| compound | space group | case | theory | remark | result | experiment |
|---|---|---|---|---|---|---|
| HfMo5Ge2 | P-4m2, #115 | - | DFT-PBEsol | without LO-TO splitting | ω_max(Γ) 309 cm⁻¹ | - |
| HfV2C2 | R-3m, #166 | - | vdW-DF-cx | - | formation energy from the elements -0.63 eV atom⁻¹ | - |
| InGaBAlSb4 | Pm, #6 | - | LAK | doubtful: it includes the strain energy of another functional's geometry | formation energy from the elements 0.05 eV atom⁻¹ | - |
| Sc3CoNi2 | P4/mmm, #123 | - | DFT-r2SCAN | doubtful; without LO-TO splitting | ω_max(Γ) 279 cm⁻¹ | - |
| TlTeS | P1, #1 | - | DFT-r2SCAN | - | hole conductivity effective mass (directional harmonic mean) 0.389 m_e | - |
| Ba4PBiO | I4mm, #107 | - | TASK | - | hole conductivity effective mass (directional harmonic mean) 0.434 m_e | - |
| ScCo3Al4 | Im-3m, #229 | - | DFT-r2SCAN | - | computed energy band gap 0.00 eV | - |
| Ca2HfZrSb2P2 | P2/m | - | rev-vdW-DF2 | - | volume per atom 24.6 Å³/atom | - |
| InGa3P3As | Amm2 | +1% uniaxial strain along [001] | DFT-PBEsol | - | softest optical mode frequency at q = 0 (negative if unstable) 56.46 cm⁻¹ | - |
| Na3AuI2 | I4/mmm, #139 | - | DFT-PBEsol | - | second-order elastic constant C13 6.66 GPa; second-order elastic constant C33 39.34 GPa; second-order elastic constant C44 5.39 GPa; ν (Hill average) 0.289; polycrystalline longitudinal elastic wave velocity vl 2.515 km/s; transverse acoustic velocity vT in polycrystalline form 1.369 km/s | - |
| TaMo | Amm2, #38 | - | DFT-r2SCAN | - | ρ 13.80 g/cm3; average nearest-neighbor distance ⟨dNN⟩ 2.773 Å; unit-cell edge length a 4.544 Å; lattice parameter b 6.464 Å; unit-cell parameter c 9.076 Å; average of the 14 shortest interatomic distances from the Ta site 2.973 Å | - |
| V | Im-3m, #229 | uniaxial [111] strain of -0.75% | TASK | - | mean Fermi velocity ⟨vF⟩ 4.343 10⁵ m/s; direction-averaged Drude plasma frequency 8.381 eV; Drude ħω_p (ab-plane component) 8.384 eV; unscreened plasma frequency along c 8.377 eV; orientation-averaged ρλ product 3.545 10⁻¹⁶ Ω m²; basal-plane ρλ 3.537 10⁻¹⁶ Ω m² | unstrained V (Im-3m): plasma energy = 5.29 eV (from infrared Drude fit, optical), plasma energy = 5.2 eV, plasma energy = 5.16 eV (Drude fit by eye to infrared optical constants) |